HSE06@PBE gives InAlN2 in P3m1 a calculated largest energy gap near the Fermi level of 1.216 eV and a calculated energy separation between the highest filled and lowest empty states of 1.216 eV. As measured, Al0.5In0.5N (alloy, wurtzite, P63mc) has an optical gap of 2.56 eV (film, sputtered on sapphire, degenerate n-type 10^20-10^21 cm-3, Burstein-Moss shifted).

MACE-MPA-0 (machine-learned potential) gives a (110)-oriented surface of periclase (MgO) (10.4-Å-thick slab) a γ_surf of 2.0 J m-2. Experimentally, MgO (Fm-3m) has a mean surface energy of 1 J/m² (298 K, in vacuum).

PBE+D3(BJ) predicts that a sheet of InGaS2 in R3m (1 layer) has a ΔHf of -0.6 eV per atom.

DFT-LDA predicts that Al2Ga2PSb3 in Amm2 has a ΔHf of -0.2 eV per atom.

GGA-PBEsol gives TiAlN2 in P3m1 a calculated VBM–CBM gap of 0.0 eV.

SevenNet-0 (machine-learned potential) gives BeFeCoSi in F-43m a minimum optical phonon frequency ω_min at the Γ point (imaginary modes negative) of 120.4 cm-1.

GGA-PBEsol gives a (010)-oriented SnSi3 surface in Fmm2 (14.4 Å thick hydrogen-passivated film) a nucleus-to-nucleus film thickness excluding hydrogen atoms of 13.10 Å and a shortest distance between non-H atoms of 2.356 Å.

GGA-PBEsol gives the (001) surface of In in I4/mmm (14.0 Å film) a γ_surf of 0.5 J m-2. When In (I4/mmm) is measured, the mean surface energy is 0.674 J/m² (high temperature, near melting point).

AM05 gives a neutral F interstitial in SnGeO4 in Cmmm (24-atom cell) a cell spin magnetic moment of 1 μB and a highest spin moment of any atom of 0.666 μB.

SCAN gives Sn3SiGe in Pm a V/N of 29 Å³ per atom.

PBE+D3(BJ) gives In6Se3Te2S in Cm a V/N of 31 Å³ per atom.

GGA-PBEsol predicts that a (100)-oriented PdNiSi2 surface in Pmn21 (6.8-Å-thick slab) has an average DOS within approximately ±0.2 eV of the Fermi level of 0.426 states/eV per atom.

GGA-PBE gives rock-salt TaC in Fm-3m a ΔHf of -0.6 eV per atom. Experiment gives it a formation enthalpy of -34 kcal/mol (298 K).

DFT-LDA gives a (11-20)-oriented HfMoN2 surface in P-6m2 (4.4-Å-thick slab) an ionisation energy of 3.5 eV.

HSE06@PBE predicts that a (11-20)-oriented wurtzite GaP surface in P63mc (7.7-Å-thick slab) has a calculated direct band gap of 2.577 eV. In the lab, GaP (P63mc) shows a band gap of 2.19 eV (nanostructure, film, 10 K, photoluminescence excitation).

DFT-LDA gives a (110)-oriented LiAlH4 surface in P-43m (8.5-Å-thick slab) an ionisation energy of 6.7 eV.

rev-vdW-DF2 gives a sheet of GeC in P63/mmc (4 layers) a mean nearest-neighbor separation of 1.862 Å, a thickness t measured between outermost atomic centres of 10.85 Å and a mean layer spacing of 3.609 Å.

GGA-PBE predicts that a (100)-oriented orthorhombic MgSiN2 surface (8.0-Å-thick slab) has an ionisation energy of 4.8 eV.

GGA-PBEsol gives Cu(Pd) in PdSe2 in Pa-3 (1/8 substitution) a substitution energy of 0.5 eV.

HSE03 gives the (111) surface of Cu2O in Pn-3m (7.5 Å film) an E_vac − E_CBM of 4.0 eV. Measurements on Cu2O (cuprite, Pn-3m) find an electron affinity of 3.1 eV (300 K, approximate value).

PET-OMat-S (machine-learned potential) gives neutral C(i) in Ta2NbC3 in I4/mmm (supercell size: 30 atoms, reference: pure elements) an energy of formation of 5.3 eV.

GGA-PBEsol predicts that YScAlN3 in Imm2 has an a-axis length of 3.142 Å, a lattice parameter b of 4.630 Å, a lattice constant c of 9.442 Å, a theoretical density of 4.905 g/cm^3, a mean nearest-neighbor separation of 2.153 Å and an avg. distance from Sc to its 6 NNs of 2.256 Å.

GGA-PBEsol predicts that HfMoCN in P3m1 has an average DOS within approximately ±0.4 eV of the Fermi level of 0.363 states/eV per atom.

PBE+D3(BJ) predicts that Hg(Al) (next to 3 Al) in La2Al3In in Pmm2 (1/12 substitution) has an average DOS within approximately ±0.4 eV of the Fermi level of 0.588 states/eV per atom.

DFT-LDA predicts that a sheet of W2S3Se in P21/m (2 layers) has an E_vac − E_CBM of 4.4 eV.

WC gives an isolated sheet of InGaSeTe (remark: doubtful) an ionisation energy of 4.8 eV.

MEAM (force field) predicts that a (110)-oriented B2 CoAl surface in Pm-3m (10.0-Å-thick slab) has a γ_surf of 1.8 J m-2.

HSE06@PBE gives a (100)-oriented rutile SnO2 surface (9.5-Å-thick slab) an E_vac − E_CBM of 6.4 eV. In the lab, SnO2 (P42/mnm) shows an electron affinity of 4.3 eV.

GGA-PBEsol predicts that Co3Pd2 in C2/m has an a-axis length of 8.176 Å, a lattice parameter b of 3.655 Å, a lattice constant c of 5.739 Å, a theoretical density of 10.58 g/cm^3, a mean nearest-neighbor separation of 2.493 Å and a conventional-cell β of 134.5 deg.

rVV10 gives InAl2P3 in P3m1 an a-axis length of 3.605 Å, a lattice constant c of 10.74 Å, a theoretical density of 3.597 g/cm^3, a mean nearest-neighbor separation of 2.569 Å and a mean layer spacing of 10.74 Å.

GGA-PBE gives orthorhombic SrCuO2 a V/N of 15 Å³ per atom.

r²SCAN predicts that the (110) surface of LiMg2Pt in Fm-3m (6.8 Å film) has a work function φ of 3.8 eV.